{"compound": "La-Pt-In compound LaPtIn2", "space_group": "Cmcm, No. 63", "system": "(021) facet", "method": "r²SCAN", "WF [eV]": 3.47}
{"compound": "Cs3BiO (cesium bismuth oxide)", "space_group": "P31, No. 144", "method": "HSE06", "calculated band gap [eV]": 1.26}
{"compound": "PbLu15W7TcO48", "space_group": "P1", "method": "r2SCANh", "ΔE vs. competing phases [meV atom⁻¹]": 20}
{"compound": "N2 O6 Sr1", "space_group": "Pa-3, No. 205", "method": "r2SCAN+rVV10", "atomic volume [Å^3/atom]": 12.7, "measured": "volume = 13.09 Å³/atom (diffraction)"}
{"compound": "ordered Ag2ZnBr1.5Cl2.5", "space_group": "P-43m, No. 215", "method": "a hybrid's calculation of manganese's light (HSE06 ΔSCF on r2SCAN+U's structure, scaled to measurement)", "emission energy E_em of Mn²⁺ [eV]": 2.38}
{"compound": "Be2 Mg1 O8 P2", "space_group": "C2/c, No. 15", "method": "r²SCAN", "formation enthalpy [eV atom⁻¹]": -2.75}
{"compound": "NdOsSi3 (neodymium osmium silicide)", "space_group": "I4mm, No. 107", "system": "(112) facet", "method": "r²SCAN", "surface energy [J/m2]": 1.53}
{"compound": "CoNiGaGe2 (cobalt nickel gallium germanide)", "space_group": "P3m1, No. 156", "method": "GGA-PBEsol", "total magnetic moment per atom [μ_B/atom]": 0.00}
{"compound": "Cs6RhPd23Te12 (cesium rhodium palladium telluride)", "space_group": "Immm, No. 71", "method": "r²SCAN", "formation enthalpy [eV atom⁻¹]": -0.43}
{"compound": "pyrochlore Y2Zr2O7", "method": "r²SCAN", "high-frequency dielectric constant": 4.37, "lowest optical phonon frequency at Γ [cm^-1]": 52, "highest zone-centre phonon wavenumber with the longitudinal-optical (LO) correction [cm^-1]": 778}
{"compound": "CuReO4", "space_group": "P21/c", "method": "r2SCAN+U", "atomic volume [Å^3/atom]": 11.9}
{"compound": "HgCrO4", "space_group": "Cmcm", "method": "r²SCAN", "formation enthalpy [eV atom⁻¹]": -1.32}
{"compound": "AcHf2N3", "space_group": "P-3m1", "method": "r²SCAN", "G-modulus [GPa]": 142, "Young's modulus E [GPa]": 341}
{"compound": "RbNbTeO6", "space_group": "Imma", "system": "neutral O vacancy, O-rich", "method": "r²SCAN", "ΔE_f [eV]": 2.32}
{"compound": "LiMoO2(AsO4)", "space_group": "Pna21", "method": "r2SCAN+rVV10", "formation enthalpy [eV atom⁻¹]": -1.90}
{"compound": "OsSi2P4", "space_group": "P1", "system": "(11-1) surface", "method": "r²SCAN", "remark": "may be polar", "surface energy [J/m2]": 1.44}